[DFT (r2SCAN)] Cu2SeBr (R3m): lattice parameter a = 3.887 Å, cell length c = 19.79 Å
[DFT (r2SCAN)] Cd2CaC3N6 (C2/m): lattice parameter a = 6.218 Å, b lattice parameter = 10.76 Å, cell length c = 5.325 Å, angle between the a and c axes of the conventional cell = 112.9 deg
[DFT-PBEsol] AlInSb2 (P-4m2), cadmium on the indium site (Cd_In), -2.25% equibiaxial strain parallel to (001), Cd doping level 12.5%: lattice parameter a = 4.372 Å, cell length c = 6.515 Å, average nearest-neighbor distance at the 4-coordinate dopant site = 2.756 Å, atomic volume change ΔΩ/Ω0 = 0.324 %
[DFT-PBE] HfTiO4 (I-4m2): lattice parameter a = 3.911 Å, mass density = 6.213 g/cm^3, mean nearest-neighbor separation = 1.997 Å, average distance between Hf and its 6 nearest neighbours = 2.071 Å [measured: HfTiO4 (Pbcn): density = 7.21 g/cm³]
[DFT-PBE] Al8CuCoRu2 (P4/mmm), iron on the ruthenium site (Fe_Ru) (next to 8 Al and 2 Co), substitution level 1/8: lattice parameter a = 5.993 Å, cell length c = 5.455 Å, average nearest-neighbor distance at the 10-coordinate dopant site = 2.500 Å, atomic volume change ΔΩ/Ω0 = -0.805 %
[DFT-PBE] ZrSiC2 (P3m1): lattice parameter a = 3.324 Å, cell length c = 16.86 Å
[DFT-PBEsol] WRuO4 (Cmmm): lattice parameter a = 6.766 Å, b lattice parameter = 6.841 Å, cell length c = 2.783 Å, mass density = 8.997 g/cm^3, mean nearest-neighbor separation = 1.959 Å, shortest interatomic distance d_min = 1.927 Å
[DFT-PBEsol] Zr2Hf2C3N (R-3m): lattice parameter a = 3.265 Å, cell length c = 31.89 Å
[r2SCAN+rVV10] GeBiSb3Se7 (P3m1), titanium on the antimony site (Ti_Sb) (site 2 of 3), substitution level 1/12: lattice parameter a = 4.033 Å, cell length c = 22.56 Å, average nearest-neighbor distance at the 6-coordinate dopant site = 2.674 Å, atomic volume change ΔΩ/Ω0 = -0.533 %
[PBE+D3(BJ)] 1T-SnSe2: lattice parameter a = 3.835 Å, cell length c = 5.998 Å, mass density = 6.013 g/cm^3, mean nearest-neighbor separation = 2.727 Å, mean layer spacing = 5.998 Å [measured: a = 3.811, c = 6.137 Å (powder X-ray diffraction), density = 6.01 g/cm³ (trigonal)]
[DFT-PBEsol] AlGaN2 (Pm), oxygen on the nitrogen site (O_N) (site 6 of 6), substitution level 1/12: lattice parameter a = 5.097 Å, b lattice parameter = 2.942 Å, cell length c = 7.244 Å, average nearest-neighbor distance at the 6-coordinate dopant site = 2.151 Å, atomic volume change ΔΩ/Ω0 = 2.259 %
[DFT (r2SCAN)] Si4CGe3 (R3m), phosphorus on the silicon site (P_Si) (next to 1 C), substitution level 1/16: lattice parameter a = 3.758 Å, cell length c = 36.60 Å, average distance from the impurity site to its closest neighbour = 1.848 Å, atomic volume change ΔΩ/Ω0 = -0.194 %